Computed values

Crystal  Space group  System  Theory  Remark  Result  experiment
PtCuGa₄  P4/mmm, no. 123  -  SOGGA  -  mean atomic volume 16 Å^3/atom  -
zirconium trisulfide  P2₁/m, no. 11  ε = +2.25% along [100], all other strain components zero  GFN1-xTB (tight binding)  doubtful: it relaxed to a cell whose proportions differ from the given one's by over 8%  calculated minimum direct band gap 1.147 eV  unstrained ZrS3 (ZrSe3 type, P21/m): smallest direct gap = 2.57 eV (single crystal, E perpendicular to b, optical absorption)
Cu₂CdGeSeTe₃  Cm, no. 8  -  HSE  -  calculated bandgap 0.7 eV  -
PdPtNi₂GeSi  P4mm, no. 99  -  r²SCAN  -  a-axis length 3.577 angstrom; lattice parameter c 6.120 angstrom; density 11.02 g cm⁻³; mean nearest-neighbor separation 2.345 angstrom; mean bond length at the Pd site for 13-fold coordination 2.833 angstrom  -
ZrNbW₄  F4̄3m, no. 216  -  GGA-PBEsol  -  mean density of states in a window of roughly ±0.2 eV centred on EF 0.496 states/eV per atom; Hill-averaged shear modulus GH 94.67 GPa; Young's modulus (Voigt–Reuss–Hill average) 251.5 GPa; elastic tensor component C11 350.9 GPa; elastic tensor component C12 191.2 GPa; elastic tensor component C44 106.1 GPa  -
CaIn₂Si₂  P3̄m1, no. 164  -  PET-OMAD-S (machine-learned potential)  -  Hill-averaged shear modulus GH 26.96 GPa; Young's modulus (Voigt–Reuss–Hill average) 68.49 GPa; elastic tensor component C11 99.77 GPa; elastic tensor component C12 39.00 GPa; elastic tensor component C13 26.75 GPa; elastic tensor component C33 71.49 GPa  -
hexagonal cadmium sulfide  -  -0.5% uniaxial deformation along [11̄00]  r²SCAN  -  average strain perpendicular to the loading direction 0.183 %  -
AuSb  P6₃/mmc, no. 194  -  GGA-PBEsol  doubtful: two programs disagree under PBEsol  basal-plane ρe-ph at 300 K 13.25 uOhm cm; phonon contribution to the c-axis resistivity at 300 K 12.87 uOhm cm; λep 0.665  -
yttrium orthoaluminate  P2₁/m, no. 11  -  HSE  -  density 4.081 g cm⁻³; mean nearest-neighbor separation 1.888 angstrom; a-axis length 5.376 angstrom; unit cell dimension b 3.499 angstrom; lattice parameter c 7.516 angstrom; angle β between the conventional lattice vectors a and c 109.4 deg  YAlO3 (Pnma): density = 5.37 g/cm³ (298 K, Ce-activated)
Ag2CuSbTe4  I-42m  -  GGA-PBEsol  without LO-TO splitting  highest optical phonon frequency at Γ 180 1/cm  -
RhCu₃  Cmmm, no. 65  -  TM  -  mean atomic volume 12 Å^3/atom  -
Heusler TiCu₂Al  -  -3% uniaxial deformation along [110]  AM05  -  mean density of states in a window of roughly ±0.2 eV centred on EF 0.418 states/eV per atom; mean Fermi velocity ⟨vF⟩ 4.888 10⁵ m/s; strain energy per atom 5.901 meV/atom; σ_uniaxial (tensile > 0) -4.951 GPa  -
V  Pm-3n  -  GGA-PBEsol  -  bulk elastic modulus 196 GPa  V (Im-3m): bulk modulus = 161.9 GPa (isothermal)
ordered CaSe₀.₂₅Te₀.₇₅  Cmmm, no. 65  -  GGA-PBEsol  -  bulk elastic modulus 43 GPa  -
Sb₃Se₂  R3̄m, no. 166  (0001) in-plane biaxial strain of -3.6%  HSE  without LO-TO splitting  highest optical phonon frequency at Γ 204 1/cm  -
Rh₃Ag₂Sb  P3̄m1, no. 164  (0001) in-plane biaxial strain of -1.2%  LDA  -  mean density of states in a window of roughly ±0.2 eV centred on EF 0.886 states/eV per atom  -
TaWMoRu  F-43m  -  GGA-PBEsol  -  elastic tensor component C44 118.6 GPa; Poisson's ratio (Hill) 0.316; polycrystalline longitudinal sound velocity 5.467 km s⁻¹; aggregate shear-wave velocity VS 2.836 km s⁻¹; elastic-constant Debye temperature TD 379.5 K  -
ZrAgAu4  F-43m  -  r²SCAN  -  lowest optical-branch frequency at the BZ center (negative for an imaginary mode) -43.32 1/cm  -
ordered Cs₀.₂K₀.₄Na₀.₄H  C2/m, no. 12  -  LDA  -  calculated bandgap 2.2 eV  -
Sn2Ge2STe3  R3m  -  LDA  -  mean atomic volume 26 Å^3/atom  -
Te₂Se  R3m, no. 160  -  r²SCAN+D3(BJ)  -  mean atomic volume 31 Å^3/atom  -
AuZn2AlTe4  I-42m  -  optPBE-vdW  -  mean atomic volume 31 Å^3/atom  -
ordered VNiGe₀.₅Si₀.₅  P4mm, no. 99  -  WC  -  mean density of states in a window of roughly ±0.2 eV centred on EF 0.976 states/eV per atom  -
CaAuSb  P6₃mc, no. 186  -2.4% uniaxial deformation along [11̄00]  r²SCAN  -  mean atomic volume 25 Å^3/atom  unstrained CaAuSb (P63/mmc): volume = 23.85 Å³/atom (diffraction)